Calculated properties

At the r2SCAN+rVV10 level, TlInSn₂Cl₈ [P1̄, no. 2] shows a mean atomic volume of 27.1 A^3/atom.
According to r2SCAN meta-GGA, Ca₂Zn₂Ga [C2/m, no. 12] has a mean atomic volume of 22.9 A^3/atom.
According to r2SCAN meta-GGA, La₃Y [C2/m, no. 12] has a mean atomic volume of 36.4 A^3/atom.
According to r2SCAN meta-GGA, Sr2YRh9 [R-3m] has a mean atomic volume of 17.9 A^3/atom.
According to r2SCAN meta-GGA, Ca₃Ga₄Ge₆ [C2/m, no. 12] has a mean atomic volume of 21.3 A^3/atom.
According to r2SCAN meta-GGA, Zr6TaZn5 [Immm] has a mean atomic volume of 18.8 A^3/atom.
At the r2SCAN meta-GGA level, LiScGe₂O₆ [P2₁/c, no. 14] shows a mean atomic volume of 11.8 A^3/atom.
According to r2SCAN meta-GGA, AgMnSe2 [R3m] has a mean atomic volume of 21.8 A^3/atom.
At the r2SCAN meta-GGA level, PdGaF₅ [Immm, no. 71] shows a mean atomic volume of 13.4 A^3/atom.
According to r2SCAN meta-GGA, Mg₂SiO₄ [Fddd, no. 70] has a mean atomic volume of 10.4 A^3/atom. Experimentally, Mg2SiO4 (Pnma) has a volume of 10.37 Å³/atom (295 K, diffraction).
At the r2SCAN+rVV10 level, K₂ReI₆ [P2₁/c, no. 14] shows a mean atomic volume of 38.3 A^3/atom. Experimentally, K2ReI6 (Pc) has a volume of 38.75 Å³/atom (295 K, diffraction).
At the r2SCAN+rVV10 level, GdTmH₂Cl₄ [P6̄m2, no. 187] shows a mean atomic volume of 19.3 A^3/atom.
According to r2SCAN meta-GGA, CaRhPN [P4/nmm, no. 129] has a mean atomic volume of 14.9 A^3/atom.
According to r2SCAN+U, CoFeF₅ [Immm, no. 71] has a mean atomic volume of 13.0 A^3/atom.
At the r2SCAN meta-GGA level, ZrFeNi₄ [F4̄3m, no. 216] shows a mean atomic volume of 12.5 A^3/atom.
According to r2SCAN+rVV10, Ba₂SrMgO [P4/mmm, no. 123] has a mean atomic volume of 32.8 A^3/atom.